First-principles data

Calculations on rhombohedral TeO$_{3}$ (space group No. 167) with r2SCAN (remark: doubtful: two programs disagree under PBEsol) yield a calculated E$_{gap}$ of 1.94 eV. In experiments on it, the optical gap is 3.1 eV (at an unstated temperature, by diffuse reflectance).